{"formula": "Zr6AlGa2C3", "sg": "C2/m", "xc": "DFT (r2SCAN)", "atomic volume [Å³ per atom]": 17.0}
{"formula": "cubic TiBaO3", "sg": "No. 221", "xc": "DFT-PBEsol", "atomic volume [Å³ per atom]": 12.5, "measured": "volume = 12.87 Å³/atom (diffraction)"}
{"formula": "2H-NbSe2", "sg": "P63/mmc", "case": "+4.5% biaxial strain in the (0001) plane", "xc": "rVV10", "atomic volume [Å³ per atom]": 24.6, "measured": "unstrained NbSe2 (P63/mmc): volume = 21.44 Å³/atom (diffraction)"}
{"formula": "YLiTe2", "sg": "No. 156", "xc": "DFT-PBEsol", "atomic volume [Å³ per atom]": 30.3}
{"formula": "SrLiNaSiO4", "sg": "No. 82", "case": "-3% biaxial strain in the (001) plane", "xc": "AM05", "atomic volume [Å³ per atom]": 11.8}
{"formula": "Ga2Te2BrI", "sg": "Cm", "xc": "rVV10", "atomic volume [Å³ per atom]": 34.2}
{"formula": "BeHg4Se5", "sg": "I-4", "case": "+1% biaxial strain in the (001) plane", "xc": "hybrid DFT (HSE06)", "atomic volume [Å³ per atom]": 26.5}
{"formula": "AlP", "sg": "P42/mnm", "xc": "DFT (LDA)", "atomic volume [Å³ per atom]": 21.0}
{"formula": "Sr4OSe3", "sg": "R-3m", "xc": "SevenNet-l3i5 (machine-learned potential)", "atomic volume [Å³ per atom]": 27.5}
{"formula": "TlCdRhI6", "sg": "P312", "xc": "DFT (r2SCAN)", "atomic volume [Å³ per atom]": 39.6}
{"formula": "Al3Rh2Mn", "sg": "No. 123", "xc": "PET-OMat-S (machine-learned potential)", "atomic volume [Å³ per atom]": 13.3}
{"formula": "Al2In4AsPSb4", "sg": "No. 5", "xc": "SevenNet-0+D3(BJ) (machine-learned potential)", "atomic volume [Å³ per atom]": 30.0}